First-principles data

compound	space group	case	measured	functional	remark	result
Tl2PBi	I-42d	+1.5% shear strain between [001] and [110]	-	WC	-	electronic DOS in a window of about ±0.2 eV centered on the Fermi energy 0.140 states/eV per atom
PtCoMg4Ba2	Pm	-	-	SOGGA11	-	electronic DOS in a window of about ±0.4 eV centered on the Fermi energy 0.878 states/eV per atom; spin polarisation near the Fermi level -27.40 %; highest spin magnetic moment among all atomic sites 0.848 μB
GeSi5	P2/c	+3% biaxial strain in the (001) plane	-	HSE06 hybrid DFT	-	largest Ge–ligand distance in the first coordination shell 2.431 angstrom; lattice strain Δd/d_0 of the (001) planes -2.219 %
Pd5Ca	F-43m	-	-	DFT (PBEsol)	-	crystal density 9.452 g/cc; ⟨d_NN⟩ 2.753 angstrom; unit-cell edge length a 7.381 angstrom; mean bond length between the Ca site and its 16 nearest neighbours 3.095 angstrom
MnFrAs	P4/nmm	-	-	HSE06 hybrid DFT	-	magnetic moment per atom 0.00 μ_B/atom
HfGeO4	Cmmm	-	HfGeO4 (I41/a): bulk modulus 242 GPa (high-pressure angle-dispersive powder X-ray diffraction)	SevenNet-0+D3(BJ) (machine-learned potential)	-	bulk modulus B_0 215 GPa
scheelite-type MoSrO4	I41/a	-	-	DFT-LDA	-	calculated min. direct gap 3.611 eV
Fe4V3	I4/mmm	-	-	DFT (PBEsol)	doubtful	electronic DOS in a window of about ±0.2 eV centered on the Fermi energy 0.603 states/eV per atom; spin polarisation near the Fermi level 4.23 %; highest spin magnetic moment among all atomic sites 2.027 μB
ZnSiP2	Pna21	-0.75% [100] uniaxial strain	-	DFT (PBEsol)	-	median photon energy of the optical transitions 4.282 eV; E_strain 0.510 meV atom⁻¹; longitudinal stress in uniaxial tension (+) or compression (−) -1.101 GPa
BiCu2SbS2F4	Amm2	-	-	B3PW91	-	onset of the high-absorption region (α ≥ 10/μm) 3.854 eV; reflectance at 589 nm 16.35 %; real refractive index (589 nm) 2.358; k (589 nm) 0.000; real refractive index (193 nm) 2.254; k (193 nm) 1.119
WMn3O8	P2	-	-	SevenNet-l3i5 (machine-learned potential)	not the ground state	cell volume per atom 10.8 Å3/atom
AuCuCs2C4	P4/mmm	-	-	BEEF-vdW	without LO-TO splitting	maximum zone-center phonon frequency (no LO-TO splitting) 1961 cm-1
NiAgGa4	P4/mmm	-1% uniaxial strain along [001]	-	BEEF-vdW	doubtful	E_strain 0.303 meV atom⁻¹
InCrF6	R-3	-	-	HSE06 hybrid DFT	-	magnetic moment per atom 0.38 μ_B/atom
Pt2Pu2Ge	P4/mbm	-	-	PET-OMat-S (machine-learned potential)	not the ground state	elastic stiffness c44 31.87 GPa; Poisson's ratio (Hill) 0.376; polycrystalline P-wave velocity 3.069 km s⁻¹; transverse wave speed c_T in a polycrystalline solid 1.366 km s⁻¹; θ_D from the mean sound velocity 165.2 K
CuNi3Co4	P2/m	-	-	vdW-DF2	-	electronic DOS in a window of about ±0.2 eV centered on the Fermi energy 1.024 states/eV per atom; spin polarisation near the Fermi level -70.90 %; highest spin magnetic moment among all atomic sites 1.681 μB
CrTe2	Pnnm	+0.5% (001) biaxial strain	-	DFT (PBEsol)	not the ground state	unit-cell edge length a 5.563 angstrom; lattice parameter b 6.548 angstrom; unit cell dimension c 3.831 angstrom; crystal density 7.311 g/cc; ⟨d_NN⟩ 2.635 angstrom; shortest Cr–neighbor distance in the first coordination shell 2.635 angstrom
TiZrSe2Te2	P3m1	1.5 GPa	-	r2SCAN+rVV10	-	unit-cell edge length a 3.749 angstrom; unit cell dimension c 12.60 angstrom; crystal density 5.980 g/cc; ⟨d_NN⟩ 2.683 angstrom
HgCd2ZnLa4Si4	C2	6 GPa	-	r2SCAN meta-GGA	-	cell volume per atom 22.8 Å3/atom
AlFe4VSi2	R3m	-	-	DFT (PBEsol)	-	electronic DOS in a window of about ±0.4 eV centered on the Fermi energy 0.493 states/eV per atom
Mn4NiAl5	P4/mmm	-	-	TASK	-	electronic DOS in a window of about ±0.2 eV centered on the Fermi energy 0.511 states/eV per atom; spin polarisation near the Fermi level -33.66 %; highest spin magnetic moment among all atomic sites 3.313 μB
MnTiCl6	R-3	+1.12% shear strain between [11-20] and [0001]	-	DFT (PBEsol)	-	highest spin magnetic moment among all atomic sites 4.152 μB; E_strain 0.226 meV atom⁻¹; shear stress τ 0.299 GPa
SnCuSb	P3m1	-	-	DFT (PBEsol)	-	bulk modulus B_0 49 GPa
PtFeAs6	C2/m	-	-	TPSSh	doubtful	calculated band gap E_g 0.28 eV